At the DFT (PBEsol) level, Hf2GeSiO8 [Pm, monoclinic] (under +1.5% shear between [001] and [010]) shows a calculated lowest direct band-gap energy E_dir of 2.562 eV. At the HSE06@PBE level, a sheet of AlIn4GaTe3Se3 (+0.75% biaxial strain in its plane) shows a calculated lowest direct band-gap energy E_dir of 2.118 eV. According to DFT (PBEsol), ordered Al1.5Ga0.5O3 [R3, rhombohedral] has a calculated lowest direct band-gap energy E_dir of 4.862 eV. Experimentally, Al1.5Ga0.5O3 (alloy, R-3c) has a band gap of 7.88 eV (film, XPS energy-loss onset). At the optB88-vdW level, CdI2-type HfSe2 (under +1.5% shear between [11-20] and [0001]) shows a calculated lowest direct band-gap energy E_dir of 1.470 eV. Experiment gives unstrained HfSe2 (1T, P-3m1) a smallest direct gap of 2.02 eV (reflectivity). According to HSE06+D3(BJ), ZnSe [P4/nmm, tetragonal] has a calculated lowest direct band-gap energy E_dir of 2.602 eV. When ZnSe (F-43m) is measured, the band gap is 2.7 eV (p-type). At the HSE06@PBE level, γ-P3N5 (-2.4% biaxial strain parallel to (001)) shows a calculated lowest direct band-gap energy E_dir of 4.662 eV. At the GW (G0W0 from PBE) level, ordered In0.5Ga0.5N [P-4m2, tetragonal] (under +5.4% shear between [110] and [001]) shows a calculated lowest direct band-gap energy E_dir of 0.804 eV. Experiment gives In0.5Ga0.5N (alloy, wurtzite, P63mc) a band gap of 1.75 eV (film, 295 K, optical absorption). According to HSE06 hybrid DFT, anatase-type ZrO2 [I41/amd] (-3% biaxial strain in the (110) plane, other dimensions held) has a calculated lowest direct band-gap energy E_dir of 5.866 eV. Measurements on unstrained ZrO2 (monoclinic, P21/c) find a smallest direct gap of 5.3 eV (electron energy loss spectroscopy). At the PBE0@PBE level, Pb2SnSe2Te [I4mm] shows a calculated lowest direct band-gap energy E_dir of 0.581 eV. At the DFT (PBE) level, Al2InP3 [P3m1, trigonal] shows a calculated lowest direct band-gap energy E_dir of 1.933 eV. At the DFT (PBE) level, VGaS4 [Cmcm, orthorhombic] (+1.6% biaxial (001) strain at constant perpendicular cell length) shows a calculated lowest direct band-gap energy E_dir of 0.667 eV. According to HSE06@PBE, SnCSi2O8 [Pmmm] has a calculated lowest direct band-gap energy E_dir of 2.181 eV. According to HSE06 hybrid DFT, NbLaO4 [Pmc21, orthorhombic] has a calculated lowest direct band-gap energy E_dir of 4.338 eV. Measurements on NbLaO4 (C2/c) find an optical gap of 4.35 eV (from a fit that allows for excitons, at an unstated temperature, by diffuse reflectance, on a powder). According to PBE+D3, fluorite-type SiO2 [Fm-3m, cubic] has a calculated lowest direct band-gap energy E_dir of 1.943 eV. When SiO2 (P42/mnm) is measured, the optical gap is 8.75 eV (single crystal, 290 K, optical absorption threshold). At the DFT (PBE) level, Sc3GaN4 [P63mc] (on the lattice of In3GaN4) shows a calculated lowest direct band-gap energy E_dir of 2.205 eV. At the DFT (PBEsol) level, BaSe [Fm-3m, cubic] (using the BaTe cell parameters) shows a calculated lowest direct band-gap energy E_dir of 2.322 eV. As measured, unstrained BaSe (NaCl structure, Fm-3m) has a smallest direct gap of 3.66 eV (2 K, at X). According to GW (G0W0 from PBE), BN [P-6m2] (at 1.5 GPa) has a calculated lowest direct band-gap energy E_dir of 6.100 eV. When BN (hexagonal (layered), P63/mmc) is measured, the smallest direct gap is 6.42 eV (film, 300 K, photocurrent excitation spectroscopy). At the r2SCAN meta-GGA level, ordered Ge0.5Si0.5C [P63mc, hexagonal] shows a calculated lowest direct band-gap energy E_dir of 4.055 eV. At the HSE06@PBE level, CdCaF4 [R-3m, rhombohedral] shows a calculated lowest direct band-gap energy E_dir of 6.603 eV. According to r2SCAN meta-GGA, BaO2 [Pnma, orthorhombic] (4.5 GPa) has a calculated lowest direct band-gap energy E_dir of 4.221 eV. According to HSE06@PBE, AlIn2N3 [P3m1, trigonal] has a calculated lowest direct band-gap energy E_dir of 1.316 eV. According to DFT (PBEsol), InYN2 [Cm, monoclinic] (+2.4% biaxial strain parallel to (010)) has a calculated lowest direct band-gap energy E_dir of 1.041 eV. At the TASK level, Zn2SSe [P3m1] (-2.25% uniaxial strain along [0001]) shows a calculated lowest direct band-gap energy E_dir of 3.281 eV. At the GW (G0W0 from PBE) level, ordered Sr0.5Ca0.5Te [P4/mmm, tetragonal] shows a calculated lowest direct band-gap energy E_dir of 2.932 eV.